Crystal, Symmetry, System, Method, Remark, Result, experiment
boron monosulfide (BS), #160, -, r2SCAN+rVV10, -, theoretical VBM–CBM gap 2.24 eV, "BS (rhombohedral layered r-BS, R-3m): band gap 3.1 eV (powder, 300 K, UV-visible absorption spectroscopy)"
ilmenite-type cadmium metastannate, -, -, PET-OMAD-S (machine-learned potential), -, "minimum optical phonon frequency ω_min at the Γ point (imaginary modes negative) 100.8 1/cm; κl,avg (300 K) 6.491 W/m·K; κph(300 K) perpendicular to the c axis 7.122 W/m·K; phonon thermal conductivity along the c-axis at 300 K 5.228 W/m·K; isotropic average of the lattice thermal conductivity tensor at 300 K in the absence of isotopic disorder 6.581 W/m·K", -
Al₃InSe₈ (aluminum indium selenide), #8, -, PET-OMat-S+D3(BJ) (machine-learned potential), doubtful: the cell and its end members may not have kept one structure, energy relative to the composition-weighted average of InSe₂ and AlSe₂ in their C2/m forms 19.84 meV per atom, -
In5 N4 Sb1, #160, -, DFT (r2SCAN), -, mean density of states in a window of roughly ±0.2 eV centred on EF 0.126 states/eV per atom, -
CuCdGaS₃ (copper cadmium gallium sulfide), #8, "(001) biaxial strain, ε∥ = +3%, ε⊥ = 0", DFT (r2SCAN), -, minimum optical phonon frequency ω_min at the Γ point (imaginary modes negative) 62.03 1/cm, -
silicon ditelluride (SiTe₂), #122, uniaxial [001] strain of -0.8%, DFT (r2SCAN), -, unit-cell parameter a 6.500 Å; c 9.823 Å; crystallographic density Dx 4.535 g/cm³; ⟨dNN⟩ 2.528 Å; shortest bond length from Si to its first coordination sphere 2.528 Å; maximum first-shell Si–neighbour separation r_max 2.528 Å, unstrained SiTe2 (phase not stated): density 4.39 g/cm³
InGa3P3As, R3m, "-1.5% biaxial strain in the (0001) plane, other dimensions held", rVV10, -, elastic strain energy 5.550 meV per atom; direction-averaged in-plane stress σip (positive for tension) -2.555 GPa, -
TaW₂Mo₃ intermetallic, #123, -, hybrid DFT (HSE06), -, mean density of states in a window of roughly ±0.2 eV centred on EF 0.380 states/eV per atom; G_VRH 139.4 GPa; VRH-averaged elastic modulus E 360.4 GPa; elastic stiffness coefficient c11 533.4 GPa; elastic stiffness coefficient c12 172.8 GPa; elastic stiffness coefficient c13 170.6 GPa, -
KAgTe (potassium silver telluride), #187, -, DFT (LDA), -, elastic stiffness coefficient c13 9.83 GPa; elastic stiffness coefficient c33 34.10 GPa; elastic stiffness coefficient c44 9.83 GPa; Poisson's ratio νH in the Hill approximation 0.287; polycrystalline longitudinal elastic wave velocity vl 3.283 km/s; transverse sound velocity vt of the polycrystalline aggregate 1.796 km/s, -
RbLiO, P4/nmm, -, DFT (LDA), doubtful: it relaxed to a cell whose proportions differ from the given one's by over 8%, minimum optical phonon frequency ω_min at the Γ point (imaginary modes negative) 80.17 1/cm, -
Cs₄TlCl₅ (cesium thallium chloride), #79, -, SevenNet-l3i5+D3(BJ) (machine-learned potential), -, formation energy -1.91 eV per atom, -
AgPdAl2, Fm-3m, -, SevenNet-l3i5 (machine-learned potential), -, minimum optical phonon frequency ω_min at the Γ point (imaginary modes negative) 69.30 1/cm, -